{"formula": "BiKSe2", "sg": "R-3m", "xc": "a Pourbaix diagram (r²SCAN+rVV10, with tabulated energies of ions and oxides)", "maximum aqueous decomposition free energy ΔG_pbx between −0.7 and 0.7 V at pH 13 [eV atom⁻¹]": 0.82}
{"formula": "IrPtSbTe2", "sg": "Pna2_1", "xc": "a Pourbaix diagram (r²SCAN+rVV10, with tabulated energies of ions and oxides)", "maximum aqueous decomposition free energy ΔG_pbx between −0.7 and 0.7 V at pH 13 [eV atom⁻¹]": 0.69}